Calculated properties

L12 Pt3Pd was studied in LDA (remark: without LO-TO splitting), where its ω_max(Γ) equals 220 cm^-1.
YSc (space group P-6m2) was studied in GGA-PBEsol, where its unit cell dimension a equals 3.446 Å, its c lattice constant equals 5.317 Å, its ρ equals 4.064 g cm⁻³, its nearest-neighbor distance averaged over all atoms equals 3.321 Å, its d_min(Sc–first shell) equals 3.321 Å and its distance from Sc to its farthest first-shell neighbor equals 3.446 Å.
Within GGA-PBEsol, Cd4SeSTe2 (space group Pm) (+2.4% biaxial strain in the (001) plane) is found to have an average volume per atom of 30.9 Å^3/atom.
delta-WN (space group P-6m2) (+1% biaxial strain in the (0001) plane) was studied in LDA, where its D(E) averaged from about 0.2 eV below to about 0.2 eV above E_F equals 0.479 states/eV per atom, its average v_F equals 7.391 10⁵ m/s, its E(ε) − E(0) equals 4.486 meV/atom and its average in-plane stress (tensile positive) equals 6.904 GPa.
Within r²SCAN, S (space group Pm-3m) is found to have an average volume per atom of 17.0 Å^3/atom. When S (Fddd) is measured, the volume is 25.32 Å³/atom (diffraction).
ordered NaCl0.75Br0.25 (space group I4/mmm) ((100) in-plane biaxial strain of +0.75%) was studied in GGA-PBE (remark: without LO-TO splitting), where its ω_max(Γ) equals 187 cm^-1.
Within GGA-PBEsol, a sheet of SnSe is found to have a VBM depth below vacuum of 4.21 eV.
Within PBE+U, Mn3CaSr2O9 (space group Fmm2) is found to have a net spin moment of 0.62 μ_B/atom.
Within MEAM (force field), NiCo8Fe2Mn (space group Cmm2) ((001) in-plane biaxial strain of -3.6%) is found to have an average volume per atom of 10.9 Å^3/atom.
Within PET-OMat-S (machine-learned potential), SnSi2Ge3 (space group C222) ((001) in-plane biaxial strain of +2%) is found to have an average volume per atom of 24.9 Å^3/atom.
Within PET-MAD-S 1.6 (machine-learned potential), VTiHf3N5 (space group Imm2) (remark: without LO-TO splitting) is found to have an ω_max(Γ) of 585 cm^-1.
Within GGA-PBE, L10 PtPd (space group P4/mmm) is found to have an average volume per atom of 15.4 Å^3/atom.